Calculated properties

compound & symmetry & case & theory & remark & result & observed \\
\hline
perovskite cell of 8 SrTiO$_{3}$ units with co-substitution of 1 Ti by Ga and 1 O by F & - & Pm-symmetry configuration, lowest in energy of those found, stress σ = 0, pseudocubic directions with c ≥ b ≥ a & r²SCAN+rVV10 & not checked against measurements; its symmetry isn't settled & unit cell parameter a 3.880 Å; cell length b 3.896 Å; lattice constant c 3.918 Å; volume per formula unit 59.22 Å³; average cation–anion–cation bond angle between linked octahedra 172.5 deg & - \\
Al$_{0.75}$Sc$_{0.25}$N:Y (16.7 cat%), layered hexagonal structure with the layers fixed flat & - & in-plane cell vectors of the wurtzite phase's (0001) plane scaled by +2% biaxial strain, one special quasi-random Al$_{28}$Sc$_{12}$Y$_{8}$N$_{48}$ cell & r2SCAN & not checked against measurements & a lattice parameter 3.421 Å; c 4.571 Å & - \\
AgAuZn2 & Fm-3m & - & PBEsol & - & unit-cell parameter a 6.2413 Å & a = 6.296 Å (diffraction) \\
wurtzite-structure AlN containing 8.33 at.% calcium and 8.33 at.% zirconium relative to total cations & - & (0001) film, 0% biaxial strain, one Al$_{40}$Ca$_{4}$Zr$_{4}$N$_{48}$ SQS & PBEsol & not checked against measurements & a lattice parameter 3.213 Å; c 5.047 Å & - \\
HfRhGe & P-62m & - & r2SCAN & - & unit-cell parameter a 6.573 Å; lattice constant c 3.921 Å & a = 6.591, c = 3.882 Å (X-ray powder diffraction) \\
wurtzite-structure AlN containing 16.7 at.% calcium and 16.7 at.% silicon relative to total cations & - & zero stress, one Al$_{32}$Ca$_{8}$Si$_{8}$N$_{48}$ special quasirandom structure (SQS) & r²SCAN+rVV10 & not checked against measurements & a lattice parameter 3.181 Å; c 5.078 Å & - \\
polar orthorhombic (Pca21) ZrO2 with Al on 3.12% of the cation sites and F on 1.56% of the anion sites & - & stress-free, one quasi-random Zr31AlO63F cell & PBEsol & not checked against measurements & a lattice parameter 5.261 Å; b-axis length 5.040 Å; c 5.068 Å & - \\
GaN:La (16.7 cat%), layered hexagonal structure with the layers fixed flat & - & zero stress, one Ga$_{40}$La$_{8}$N$_{48}$ special quasirandom structure (SQS) & r²SCAN+rVV10 & not checked against measurements & a lattice parameter 3.440 Å; c 5.016 Å & - \\
wurtzite-structure GaN containing 12.5 at.% magnesium and 12.5 at.% zirconium relative to total cations & - & zero stress, one Ga$_{36}$Mg$_{6}$Zr$_{6}$N$_{48}$ special quasirandom structure (SQS) & HSE06 & not checked against measurements & a lattice parameter 3.269 Å; c 5.199 Å & - \\
wurtzite Al0.67Sc0.33N with In on 12.5% of the cation sites & - & stress-free, one quasi-random Al26Sc16In6N48 cell & LDA & not checked against measurements & a lattice parameter 3.289 Å; c 5.034 Å & - \\
SrTiO$_{3}$–LaScO$_{3}$ perovskite superlattice with (111) orientation & - & 1 and 1 cation planes in turn, stress-free, space group Pc, pseudocubic axes a ≤ b ≤ c & LDA & not checked against measurements & unit cell parameter a 3.916 Å; cell length b 3.928 Å; lattice constant c 3.928 Å; volume per formula unit 60.42 Å³; average cation–anion–cation bond angle between linked octahedra 156.7 deg; maximum lattice angle deviation from 90° 0.3 deg & - \\
AlB$_{2}$ & #191 & - & r2SCAN & - & unit-cell parameter a 2.994 Å; lattice constant c 3.269 Å & a = 3.01, c = 3.25 Å (C32) \\
wurtzite-structure GaN containing 8.33 at.% calcium and 8.33 at.% tin relative to total cations & - & zero stress, one Ga$_{40}$Ca$_{4}$Sn$_{4}$N$_{48}$ special quasirandom structure (SQS) & LDA & not checked against measurements & a lattice parameter 3.226 Å; c 5.220 Å & - \\
TiO$_{2}$ in the rutile structure with Ba on 1 of the Ti sites and H on 2 of the interstitial sites in 8 formula units & - & most stable ordering identified (Cm), optimized at zero stress, undistorted rutile axes labeled so that a ≤ b & PBEsol & not checked against measurements; the rutile cell is partly reconstructed & unit cell parameter a 4.941 Å; cell length b 5.188 Å; lattice constant c 2.979 Å; volume per formula unit 37.34 Å³; maximum lattice angle deviation from 90° 12.1 deg & - \\
w-ZnO with 2.08% Ti and 2.08% compensating vacancies on the cation sublattice & - & zero stress, one Zn$_{46}$TiO$_{48}$ special quasirandom structure (SQS) & HSE06 & not checked against measurements & a lattice parameter 3.255 Å; c 5.222 Å & - \\
rock salt GaN with Ti on 12.5% of the cation sites and compensating vacancies on 4.17% of the cation sites & - & stress-free, one quasi-random Ga40Ti6N48 cell & LDA & not checked against measurements & a lattice parameter 4.187 Å & - \\